First-principles data

Task: estimate the r2SCAN result for LaPd5 [P6/mmm].
Answer: average volume per atom 18.4 A^3/atom
When LaPd5 (P6/mmm) is measured, the volume is 17.97 Å³/atom (diffraction).

Q: What does r2SCANh give for Ir₂BaO₅ [No. 74]?
A: The maximum local magnetic moment is 0.73 μB and the spontaneous magnetization is 0.08 T.

Task: estimate the r2SCAN+U+rVV10 result for Fe₃O₃(OH)₃·H₂O [No. 19].
Answer: E_form -1.40 eV/atom

Q: What does r2SCAN give for Mn₂₃Ta₆ [No. 225]?
A: The mass per unit volume is 9.59 g/cm^3, the formation energy with respect to competing phases is 99 meV per atom, the E_coh per atom is 4.16 eV/atom and the DOS(EF) is 0.58 per eV per atom.